1. LaRuB2 (Pnma), (111) surface: PBE work function 3.2 eV
2. PbCu₂SiS₄ (Pc), spin-restricted: r2SCAN+rVV10 E_form -0.5 eV/atom
3. KYb3Si5 (Cmcm), no spin: r2SCAN+rVV10 mean atomic volume 22 Å^3/atom
4. LaIr₂P (P6₂22): r2SCAN surface energy γ of the lowest-energy face in its most stable termination 1.46 J m-2, work function ϕ of the energetically favoured termination of the easiest-to-form crystal face 2.31 eV
5. LuCuGe (Pnma), (101)-oriented surface: r2SCAN (remark: on (101), nearest to Cu) r2SCAN energy of CH₄ fragments coadsorbed on neighboring sites -0.27 eV
6. ErNi2As2 (I4/mmm): LDA mean atomic volume 15 Å^3/atom
7. NaCN₂H (Pbcm): r2SCAN (on a learned potential's structures, which DFT didn't relax again where its forces were small, with any size correction from that potential's own relaxations) 3D Na vacancy migration barrier 0.96 eV
8. ZnGa₂GeN₄ (I4̄): HSE06 calculated energy gap 2.9 eV [measured: ZnGa2GeN4 (alloy, P63mc): band gap 3.02 eV]
9. Ag(100)|NiO|NiO|NiO at +0.3% strain: our DFT code (PBE) work function 4.23 eV, energy of ordering (ΔE_order) 143 meV, film stress 4.07 N/m, work of separation W_sep 0.936 J m-2
10. SrRhGe₃ (I4mm): r2SCAN crystal density 6.75 g/cm3, signed distance to the hull of all other phases (positive above) -7 meV per atom, cohesive energy (E_coh) 4.38 eV/atom, density of states at the Fermi level 0.33 per eV per atom
11. LaCuC (C2/m), (001)-oriented surface: r2SCAN surface energy per unit area 1.1 J m-2
12. Pt₂SnSb (Pmma): r2SCAN total magnetic moment per atom 0.0 Bohr magnetons per atom
13. ordered K₀.₅Li₁.₅O (P31m): r2SCAN+rVV10 crystal density 2.27 g/cm3, signed distance to the hull of all other phases (positive above) 45 meV per atom, cohesive energy (E_coh) 3.68 eV/atom
14. Y2BrF5 (P21/c): r2SCAN mean atomic volume 15 Å^3/atom
15. LiSr₂Cu₃Se₄ (Pmc2₁): r2SCAN+rVV10 total magnetic moment per atom 0.0 Bohr magnetons per atom
16. ScNbO4 (C2/m): r2SCAN calculated smallest direct band-gap energy E_g,dir 4.21 eV [measured: ScNbO4 (monoclinic wolframite-type, P2/c): band gap 4.8 eV (powder, UV-vis diffuse reflectance)]
17. TlZnCl₃ (P2₁2₁2₁): r2SCAN+rVV10 mean atomic volume 27 Å^3/atom
18. EuOs₂P₂ (I4/mmm): r2SCAN crystal density 11.18 g/cm3, cohesive energy (E_coh) 5.83 eV/atom, density of states at the Fermi level 0.47 per eV per atom
19. Ba2NiNbO6 (Fm-3m): r2SCAN crystal density 6.72 g/cm3, signed distance to the hull of all other phases (positive above) 70 meV per atom, cohesive energy (E_coh) 5.86 eV/atom, density of states at the Fermi level 0.15 per eV per atom
20. fluorite-type BaBr₂: r2SCAN calculated smallest direct band-gap energy E_g,dir 5.24 eV
21. NbRh₃ (P6₃/mmc), (0001)-oriented surface: PBE surface energy per unit area 2.3 J m-2
22. ThRh₂ (P6₃/mmc): r2SCAN E_form -0.8 eV/atom
23. IrPtSi3 (P-3m1): r2SCAN total magnetic moment per atom 0.0 Bohr magnetons per atom
24. GaAs with 32% AlAs, doped with 10^17.5 cm⁻³ Mg, grown at 425 °C with anion share 0: VASP (PBEsol) log₁₀ of the valence-band hole concentration in cm⁻³ 17.44, log10 of the compensating charge density in cm⁻³ 12.86, common logarithm of the solubility per cubic centimeter 17.14, chemical potential excess over saturation 0.0540 eV
25. Ti3P-type Ta₃Si, (110)-oriented surface: r2SCAN non-dissociative H₂ adsorption energy with the r2SCAN functional -0.58 eV
26. BaHBr (P4/nmm): HSE06 calculated smallest direct band-gap energy E_g,dir 4.10 eV
27. TlBiCl₆ (C2/m): vdW-DF3-opt2 mean atomic volume 28 Å^3/atom
28. Al₃InP₄ (thickness 1.5 um, dopant conc. 2E+15 cm-3): PBEsol formation energy relative to the binaries 8.6 meV per atom
29. KBr (P63/mmc): r2SCAN mean atomic volume 36 Å^3/atom [measured: KBr (Fm-3m): volume 35.69 Å³/atom (diffraction)]
30. rhodium on a film of 3 AlP atomic layers on (110)-oriented GaP: PBEsol base-10 logarithm of the density of mid-gap states 13.03 per eV and cm², work of separation W_sep 2.18 J m-2
31. Ga₂Al₃Ge₃Te₄ (Pmn2₁): r2SCAN+rVV10 mean atomic volume 28 Å^3/atom
32. PrFeSi (P4/nmm): PBEsol (remark: 4f moments left out) total magnetic moment per atom 0.0 Bohr magnetons per atom